First-principles data

[LDA] wurtzite ZnS, [11̄00] axis strained uniaxially by -1.5%: hole effective mass (harmonic mean over directions) = 0.468 mₑ, energy relative to the unstrained structure = 1.159 meV atom⁻¹, applied uniaxial stress (σ > 0 for tension) = -1.306 GPa [experiment: unstrained ZnS (P63mc): hole mass = 1.4 m_e (along c, top)]
[TPSS] K1 Nb2 O6 Rb1 (P4/mmm, #123) (remark: doubtful): hole effective mass (harmonic mean over directions) = 1.441 mₑ